Simulation summary

ZrSSe (space group R-3m), in the unit cell of PtSSe; HSE06+D3(BJ); electronic density of states near the Fermi level (within about 0.2 eV): 0.091 states/eV per atom
ordered Sc0.25In0.25Al0.5N (space group C2/m); WC; calculated Eg (direct): 2.026 eV
ordered Al0.5In0.5Sc (space group Pmmm); MS-B86bl; ΔHf: -0.46 eV/atom
AgZn2AlSe2S2 (space group Fmm2); LDA; formation energy referenced to the I-42m phases of AgZn2AlSe4 and AgZn2AlS4: 7.084 meV per atom
La4S2TeSeH4 (space group C2/m), -1.5% biaxial strain in the (010) plane; LDA; calculated bandgap: 1.69 eV
Zn3AsClI2 (space group Pm); r²SCAN; directionally averaged hole effective mass (harmonic mean): 0.335 m₀
Ti2Ni (space group I4/mmm); LDA; ΔHf: -0.33 eV/atom; vs observed: Ti2Ni (Fd-3m): formation enthalpy -75.8 kJ/mol (give or take 0.018, by solution calorimetry)
PbSiGe2 (space group C2/m), +2% uniaxial strain parallel to [010]; r²SCAN; minimum optical phonon frequency ω_min at the Γ point (imaginary modes negative): 34.64 1/cm